{"formula": "IrPb2", "sg": "Fm-3m", "xc": "PET-MAD-S 1.6 (machine-learned potential)", "polycrystalline shear modulus in the Voigt-Reuss-Hill approximation [GPa]": 28.86, "aggregate Young's modulus Y (VRH) [GPa]": 78.06, "c11 [GPa]": 132.0, "c12 [GPa]": 66.30, "c44 [GPa]": 26.45, "ν_VRH": 0.352}
{"formula": "AlHg2LiSe4", "sg": "I-4", "xc": "SevenNet-l3i5 (machine-learned potential)", "polycrystalline shear modulus in the Voigt-Reuss-Hill approximation [GPa]": 13.61, "aggregate Young's modulus Y (VRH) [GPa]": 36.24, "c11 [GPa]": 47.09, "c12 [GPa]": 30.51, "c13 [GPa]": 29.55, "c33 [GPa]": 48.93}
{"formula": "Hf2TiBi", "sg": "Cmcm", "xc": "PET-MAD-S 1.6 (machine-learned potential)", "polycrystalline shear modulus in the Voigt-Reuss-Hill approximation [GPa]": 28.78, "aggregate Young's modulus Y (VRH) [GPa]": 77.42, "ν_VRH": 0.345, "longitudinal acoustic velocity (polycrystalline average) [km/s]": 3.271, "isotropic aggregate VS [km/s]": 1.591, "elastic Debye temperature θD [K]": 188.8}
{"formula": "HfLi2K2Te4", "sg": "C2/m", "xc": "GGA-PBEsol", "polycrystalline shear modulus in the Voigt-Reuss-Hill approximation [GPa]": 15.72, "aggregate Young's modulus Y (VRH) [GPa]": 39.31, "ν_VRH": 0.250, "longitudinal acoustic velocity (polycrystalline average) [km/s]": 3.079, "isotropic aggregate VS [km/s]": 1.778}
{"formula": "MoTa5Si2", "sg": "P-4m2", "xc": "PET-OMat-S (machine-learned potential)", "polycrystalline shear modulus in the Voigt-Reuss-Hill approximation [GPa]": 94.56, "aggregate Young's modulus Y (VRH) [GPa]": 244.9, "c11 [GPa]": 329.5, "c12 [GPa]": 135.6, "c13 [GPa]": 128.8, "c33 [GPa]": 348.4}
{"formula": "CoPdNi", "sg": "Imm2", "xc": "EAM (force field)", "polycrystalline shear modulus in the Voigt-Reuss-Hill approximation [GPa]": 52.79, "aggregate Young's modulus Y (VRH) [GPa]": 143.0, "ν_VRH": 0.354, "longitudinal acoustic velocity (polycrystalline average) [km/s]": 4.852, "isotropic aggregate VS [km/s]": 2.307, "elastic Debye temperature θD [K]": 332.9}
{"formula": "TlSiP", "sg": "R3m", "xc": "GGA-PBEsol", "polycrystalline shear modulus in the Voigt-Reuss-Hill approximation [GPa]": 33.87, "aggregate Young's modulus Y (VRH) [GPa]": 86.29, "c11 [GPa]": 107.4, "c12 [GPa]": 41.93, "c13 [GPa]": 34.00, "c33 [GPa]": 139.9}
{"formula": "Ti3N4", "sg": "Pnma", "xc": "GGA-PBEsol", "polycrystalline shear modulus in the Voigt-Reuss-Hill approximation [GPa]": 72.12, "aggregate Young's modulus Y (VRH) [GPa]": 196.4, "ν_VRH": 0.361, "longitudinal acoustic velocity (polycrystalline average) [km/s]": 8.275, "isotropic aggregate VS [km/s]": 3.855, "elastic Debye temperature θD [K]": 604.8}
{"formula": "Sn2Pt5", "sg": "P4/mmm", "xc": "MACE-MPA-0 (machine-learned potential)", "polycrystalline shear modulus in the Voigt-Reuss-Hill approximation [GPa]": 46.02, "aggregate Young's modulus Y (VRH) [GPa]": 125.8, "c11 [GPa]": 208.4, "c12 [GPa]": 143.4, "c13 [GPa]": 134.1, "c33 [GPa]": 187.3}
{"formula": "In3AgSb2Se2", "sg": "P-4m2", "xc": "MACE-MPA-0 (machine-learned potential)", "polycrystalline shear modulus in the Voigt-Reuss-Hill approximation [GPa]": 13.73, "aggregate Young's modulus Y (VRH) [GPa]": 37.02, "c11 [GPa]": 69.48, "c12 [GPa]": 24.43, "c13 [GPa]": 35.08, "c33 [GPa]": 43.11}
{"formula": "Ga4Al2As3Bi3", "sg": "P3m1", "xc": "PET-OMAD-S (machine-learned potential)", "polycrystalline shear modulus in the Voigt-Reuss-Hill approximation [GPa]": 23.07, "aggregate Young's modulus Y (VRH) [GPa]": 59.89, "c11 [GPa]": 81.29, "c12 [GPa]": 32.69, "c13 [GPa]": 30.97, "c33 [GPa]": 93.63}
{"formula": "Fe4PtMn", "sg": "Cmmm", "xc": "PET-OMat-S (machine-learned potential)", "polycrystalline shear modulus in the Voigt-Reuss-Hill approximation [GPa]": 64.86, "aggregate Young's modulus Y (VRH) [GPa]": 168.7, "ν_VRH": 0.301, "longitudinal acoustic velocity (polycrystalline average) [km/s]": 4.733, "isotropic aggregate VS [km/s]": 2.526, "elastic Debye temperature θD [K]": 358.3}
{"formula": "Bi2LuLa", "sg": "P4/mmm", "xc": "PET-OMat-S (machine-learned potential)", "polycrystalline shear modulus in the Voigt-Reuss-Hill approximation [GPa]": 23.79, "aggregate Young's modulus Y (VRH) [GPa]": 61.29, "c11 [GPa]": 80.35, "c12 [GPa]": 50.16, "c13 [GPa]": 14.09, "c33 [GPa]": 116.2}
{"formula": "Ti2Mn2Ir2AlGe", "sg": "P-4m2", "xc": "PET-OMat-S (machine-learned potential)", "polycrystalline shear modulus in the Voigt-Reuss-Hill approximation [GPa]": 108.3, "aggregate Young's modulus Y (VRH) [GPa]": 277.4, "c11 [GPa]": 356.4, "c12 [GPa]": 137.5, "c13 [GPa]": 139.7, "c33 [GPa]": 356.0}
{"formula": "ZnCoZrSc", "sg": "P4mm", "xc": "MACE-MPA-0 (machine-learned potential)", "polycrystalline shear modulus in the Voigt-Reuss-Hill approximation [GPa]": 35.22, "aggregate Young's modulus Y (VRH) [GPa]": 93.31, "c11 [GPa]": 126.4, "c12 [GPa]": 63.95, "c13 [GPa]": 73.08, "c33 [GPa]": 126.6}
{"formula": "Al4In2LuY", "sg": "P4/mmm", "xc": "MACE-MPA-0 (machine-learned potential)", "polycrystalline shear modulus in the Voigt-Reuss-Hill approximation [GPa]": 42.34, "aggregate Young's modulus Y (VRH) [GPa]": 104.0, "c11 [GPa]": 106.1, "c12 [GPa]": 39.84, "c13 [GPa]": 42.21, "c33 [GPa]": 113.1}
{"formula": "CdAg3", "sg": "Pm-3m", "xc": "PET-OMAD-S (machine-learned potential)", "polycrystalline shear modulus in the Voigt-Reuss-Hill approximation [GPa]": 33.88, "aggregate Young's modulus Y (VRH) [GPa]": 91.30, "c11 [GPa]": 129.7, "c12 [GPa]": 84.59, "c44 [GPa]": 44.51, "ν_VRH": 0.347}
{"formula": "Be4Cd2Se3Te3", "sg": "P3m1", "xc": "r²SCAN", "polycrystalline shear modulus in the Voigt-Reuss-Hill approximation [GPa]": 28.23, "aggregate Young's modulus Y (VRH) [GPa]": 72.68, "c11 [GPa]": 91.77, "c12 [GPa]": 34.89, "c13 [GPa]": 33.21}
{"formula": "Sn2ZnMg3Si2O12", "sg": "P1", "xc": "SevenNet-l3i5+D3(BJ) (machine-learned potential)", "polycrystalline shear modulus in the Voigt-Reuss-Hill approximation [GPa]": 46.13, "aggregate Young's modulus Y (VRH) [GPa]": 120.5, "ν_VRH": 0.306, "longitudinal acoustic velocity (polycrystalline average) [km/s]": 6.001, "isotropic aggregate VS [km/s]": 3.170, "elastic Debye temperature θD [K]": 470.4}
{"formula": "Cd4SSe2Te", "sg": "P-4m2", "xc": "PET-OMAD-S+D3(BJ) (machine-learned potential)", "polycrystalline shear modulus in the Voigt-Reuss-Hill approximation [GPa]": 14.09, "aggregate Young's modulus Y (VRH) [GPa]": 38.95, "c11 [GPa]": 80.06, "c12 [GPa]": 37.11, "c13 [GPa]": 49.33, "c33 [GPa]": 63.44}
{"formula": "ZnKRbSe", "sg": "F-43m", "case": "fixed RbKZnTe cell", "xc": "AM05+U", "polycrystalline shear modulus in the Voigt-Reuss-Hill approximation [GPa]": 3.57, "aggregate Young's modulus Y (VRH) [GPa]": 9.30, "c11 [GPa]": 16.36, "c12 [GPa]": 3.69, "c44 [GPa]": 2.38}
{"formula": "FeRuNaP2", "sg": "F222", "case": "F222 ordering", "xc": "PET-OMat-S (machine-learned potential)", "polycrystalline shear modulus in the Voigt-Reuss-Hill approximation [GPa]": 63.54, "aggregate Young's modulus Y (VRH) [GPa]": 153.6, "maximum phonon frequency at Γ (simulation cell) [cm-1]": 428.8, "energy relative to the I-4m2 ordering [meV/atom]": -14.67, "ν_VRH": 0.208, "longitudinal acoustic velocity (polycrystalline average) [km/s]": 5.631}
{"formula": "PrLi2In", "sg": "Fm-3m", "xc": "SevenNet-l3i5 (machine-learned potential)", "polycrystalline shear modulus in the Voigt-Reuss-Hill approximation [GPa]": 17.47, "aggregate Young's modulus Y (VRH) [GPa]": 46.18, "c11 [GPa]": 62.78, "c12 [GPa]": 33.29, "c44 [GPa]": 19.57, "ν_VRH": 0.322}
{"formula": "Sn2Mo5V", "sg": "P-4m2", "xc": "MACE-MPA-0 (machine-learned potential)", "polycrystalline shear modulus in the Voigt-Reuss-Hill approximation [GPa]": 105.5, "aggregate Young's modulus Y (VRH) [GPa]": 274.9, "c11 [GPa]": 428.7, "c12 [GPa]": 137.1, "c13 [GPa]": 136.1, "c33 [GPa]": 418.6}
{"formula": "PtHfSi", "sg": "P-62m", "case": "fixed TiPtSi cell", "xc": "SevenNet-l3i5 (machine-learned potential)", "polycrystalline shear modulus in the Voigt-Reuss-Hill approximation [GPa]": 82.72, "aggregate Young's modulus Y (VRH) [GPa]": 225.4, "c11 [GPa]": 369.8, "c12 [GPa]": 212.2, "c13 [GPa]": 234.2, "c33 [GPa]": 362.1}
{"formula": "Co4NbSc3", "sg": "P4/mmm", "xc": "SevenNet-0 (machine-learned potential)", "polycrystalline shear modulus in the Voigt-Reuss-Hill approximation [GPa]": 29.95, "aggregate Young's modulus Y (VRH) [GPa]": 84.07, "c11 [GPa]": 179.4, "c12 [GPa]": 137.6, "c13 [GPa]": 122.8, "c33 [GPa]": 180.5}
{"formula": "rock-salt SrO", "xc": "vdW-DF2", "polycrystalline shear modulus in the Voigt-Reuss-Hill approximation [GPa]": 55.56, "aggregate Young's modulus Y (VRH) [GPa]": 136.3, "ν_VRH": 0.226, "longitudinal acoustic velocity (polycrystalline average) [km/s]": 5.782, "isotropic aggregate VS [km/s]": 3.438, "elastic Debye temperature θD [K]": 430.0, "measured": "shear modulus = 58.72 GPa (rock salt, single crystal, 300 K, Hill average from single-crystal constants, ultrasonic pulse), Young's modulus = 142.3 GPa (300 K, Hill average of single-crystal elastic constants), Poisson's ratio = 0.235 (isotropic average of measured elastic constants), longitudinal speed of sound = 5.771 km/s (rock salt, single crystal, 298 K, Hill average from single-crystal constants, ultrasonic pulse), transverse speed of sound = 3.435 km/s (rock salt, single crystal, 298 K, Hill average from single-crystal constants, ultrasonic pulse), Debye temperature = 438.5 K (rock salt, 296 K, from elastic constants, Hill average of single-crystal elastic constants, ultrasonic pulse)"}
{"formula": "Ga6P3AsSb2", "sg": "P3m1", "xc": "PET-MAD-S 1.6 (machine-learned potential)", "polycrystalline shear modulus in the Voigt-Reuss-Hill approximation [GPa]": 40.33, "aggregate Young's modulus Y (VRH) [GPa]": 100.0, "c11 [GPa]": 121.3, "c12 [GPa]": 36.80, "c13 [GPa]": 30.32, "c33 [GPa]": 140.3}
{"formula": "BiInRbH", "sg": "P3m1", "xc": "optB88-vdW", "polycrystalline shear modulus in the Voigt-Reuss-Hill approximation [GPa]": 11.62, "aggregate Young's modulus Y (VRH) [GPa]": 29.14, "c11 [GPa]": 49.46, "c12 [GPa]": 18.45, "c13 [GPa]": 10.68, "c33 [GPa]": 20.18}
{"formula": "BiGaNi2Hf2", "sg": "P-4m2", "case": "fixed Hf2Pt2GaBi cell", "xc": "PET-OMat-S+D3(BJ) (machine-learned potential)", "polycrystalline shear modulus in the Voigt-Reuss-Hill approximation [GPa]": 53.23, "aggregate Young's modulus Y (VRH) [GPa]": 126.0, "c11 [GPa]": 133.4, "c12 [GPa]": 35.70, "c13 [GPa]": 27.88, "c33 [GPa]": 148.5}
{"formula": "FeCoF6", "sg": "R-3", "xc": "CHGNet 0.3.0 (machine-learned potential)", "polycrystalline shear modulus in the Voigt-Reuss-Hill approximation [GPa]": 21.66, "aggregate Young's modulus Y (VRH) [GPa]": 52.39, "c11 [GPa]": 53.55, "c12 [GPa]": 3.47, "c13 [GPa]": 25.56, "c33 [GPa]": 69.52}
{"formula": "C10Br8", "sg": "P21/c", "xc": "SevenNet-0+D3(BJ) (machine-learned potential)", "polycrystalline shear modulus in the Voigt-Reuss-Hill approximation [GPa]": 3.90, "aggregate Young's modulus Y (VRH) [GPa]": 10.32, "ν_VRH": 0.323}